C15 Pd$_{2}$Ca was studied in AM05, where its Poisson's ratio (Hill average) equals 0.317, its longitudinal speed of sound in a polycrystal equals 4.738 km/s, its transverse speed of sound in a polycrystal equals 2.451 km/s and its elastic Debye temperature equals 310.2 K.
When GeTe (R3m) is measured, the Poisson's ratio is 0.27 (resonant ultrasound spectroscopy at room temperature) and the transverse speed of sound is 1.8 km/s (polycrystal, resonant ultrasound spectroscopy). When GeTe (rhombohedral, R3m) is measured, the longitudinal speed of sound is 3.384 km/s (ceramic, 300 K, ultrasonic flaw detector). When GeTe (trigonal, distorted NaCl, R3m) is measured, the Debye temperature is 205 K (calorimetric, 3-D Debye fit to heat capacity, 50 K to room temperature). beta-germanium telluride was studied in PBEsol, where its Poisson's ratio (Hill average) equals 0.176, its longitudinal speed of sound in a polycrystal equals 4.275 km/s, its transverse speed of sound in a polycrystal equals 2.680 km/s and its elastic Debye temperature equals 297.7 K.